Computed values

DFT-PBEsol predicts that Na3LiH4Te4 [P1] has a D_calc of 2.941 g cm⁻³, an average distance from each atom to its closest neighbor of 2.128 Å, a length of lattice vector b of 6.850 Å and a mean radius of the first coordination shell around the tellurium site of 1.679 Å.
mBEEF gives Al2CS [P-4m2] an effective mass of electrons of 0.28 mₑ.
DFT-PBEsol predicts that ScZr4Sn [Cmmm] has a V/N of 21.9 Å3/atom.
DFT-PBEsol gives BaMgS2 [Pnma] a calculated band gap of 2.19 eV.
PET-OMat-S (machine-learned potential) gives zincblende Si0.5Ge0.5 (+2.25% uniaxial strain along [110]) a V/N of 22.2 Å3/atom.
DFT-r2SCAN predicts that Rb4GaBr5 [I4] has a hole eff. mass (directional harmonic avg.) of 1.820 mₑ.
DD-r2SCANH gives Ga2Si2S3O3 [P1] (on the lattice of Al2Si2S3O3) a calculated band gap of 3.28 eV.
rVV10 predicts that platinum ditelluride (PtTe2) [I4/mmm] has a V/N of 27.7 Å3/atom. In experiments on PtTe2 (P-3m1), the volume is 24.43 Å³/atom (diffraction).
LAK predicts that SrNi2Zn3 [P6/mmm] has an enthalpy of formation of -0.18 eV per atom.
AM05 predicts that bismuth antimonate (BiSbO4) [P1] (remark: doubtful) has a hole eff. mass (directional harmonic avg.) of 3.629 mₑ.
rev-vdW-DF2 predicts that LaPtI [P-3m1] has a V/N of 33.1 Å3/atom.
DFT-r2SCAN gives Ba4Ge3O10 [I4/mmm] (-1.5% uniaxial strain along [110]) a V/N of 13.0 Å3/atom.
DFT-PBEsol predicts that tungsten digermanide (WGe2) [I4/mmm] (-0.5% uniaxial strain along [110]) has a DOS near E_F (about ±0.2 eV) of 0.288 states/eV per atom, an average band velocity magnitude at E_F of 4.628 10⁵ m/s, a strain energy of 0.483 meV/atom and a uniaxial stress (+ tensile, − compressive) of -2.026 GPa.
r2SCAN+D3(BJ) predicts that VB2F8 [C2/m] (remark: without LO-TO splitting) has a maximum zone-center phonon frequency (no LO-TO splitting) of 1237 cm-1.
DFT-r2SCAN gives CaRu2C2 [Fddd] a λ_ep of 0.231 and an electron mean free path at 300 K of 11.15 nm.
DFT-r2SCAN predicts that V6Mn4CoPd [I4/mmm] (remark: doubtful) has a lowest q = 0 optical phonon frequency ν_opt (minus sign if imaginary) of 105.7 cm-1.
DFT-PBEsol predicts that InGaBAlP4 [Pm] (-1.2% uniaxial strain along [001]) has a strain energy of 1.246 meV/atom and a uniaxial stress (+ tensile, − compressive) of -1.738 GPa.
DFT-r2SCAN gives Hf2SnGeO8 [C222] a lowest q = 0 optical phonon frequency ν_opt (minus sign if imaginary) of 109.9 cm-1, a ⟨ε_∞⟩ of 3.875 and a long-wavelength refractive index n_∞ averaged over polarisation directions of 1.968.
LAK gives ordered Be2Si0.5Ge0.5 [R-3m] a DOS near E_F (about ±0.2 eV) of 0.106 states/eV per atom.
DFT (LDA) predicts that ordered In0.5Al0.5Se [I4/mcm] has a DOS near E_F (about ±0.4 eV) of 0.107 states/eV per atom, a G_Hill of 26.84 GPa, a Young's modulus (Voigt–Reuss–Hill average) of 65.54 GPa, a stiffness matrix element C11 of 72.94 GPa, a stiffness matrix element C12 of 26.07 GPa and a stiffness matrix element C13 of 14.24 GPa.
DFT-HSE06 gives Cu7AgO4 [C2/m] (remark: doubtful: the cell and its end members may not have kept one structure) an alloy formation enthalpy from the Cmcm parent compounds Cu2O and Ag2O of -1.265 meV/atom.
DFT-HSE06 gives Ba3Au2Zn2As4 [P-3m1] an enthalpy of formation of -0.91 eV per atom.
WC gives ordered TiSi0.75Ge0.25 [Cmmm] a DOS near E_F (about ±0.2 eV) of 0.581 states/eV per atom.
DFT-HSE06 predicts that ordered In0.5Ga0.5Sb [P-4m2] has a calculated smallest valence-to-conduction band gap at the same k-point of 0.354 eV. Experiment gives In0.5Ga0.5Sb (alloy, F-43m) a band gap of 0.43 eV.
DFT-PBEsol predicts that LaPd2Sb [R-3m] has a DOS near E_F (about ±0.2 eV) of 0.385 states/eV per atom, an average band velocity magnitude at E_F of 6.321 10⁵ m/s, a G_Hill of 29.22 GPa, a Young's modulus (Voigt–Reuss–Hill average) of 79.02 GPa, a stiffness matrix element C11 of 152.9 GPa and a stiffness matrix element C12 of 75.60 GPa.
Stillinger-Weber (force field) predicts that ordered Hg0.4Cd0.6S [R3m] has a V/N of 25.0 Å3/atom.
N12 gives ordered Cd0.8Zn0.2Te [I-4m2] an effective mass of electrons of 0.06 mₑ.
DFT-PBEsol gives K5RbAu4BrCl [Imm2] (remark: doubtful: the gap is so narrow that the bands may be inverted) an effective mass of electrons of 0.30 mₑ.
DFT-HSE06 predicts that cubic germanium telluride [Fm-3m] (remark: doubtful) has a calculated band gap of 0.46 eV. In the lab, GeTe (amorphous) shows an optical gap of 0.5 eV (300 K, photon energy where absorption coefficient is 100 cm-1, optical absorption).
SevenNet-l3i5 (machine-learned potential) predicts that La2CuLiSi2 [Amm2] has a max. Γ phonon freq. (computed cell) of 474.6 cm-1.
DFT-r2SCAN gives gallium monoxide (GaO) [Imm2] (+1% uniaxial strain along [010], other dimensions held) an ε(0) of 7.7.
DFT-PBEsol predicts that Cu2GaAlTe4 [I-4] (remark: without LO-TO splitting) has a maximum zone-center phonon frequency (no LO-TO splitting) of 301 cm-1.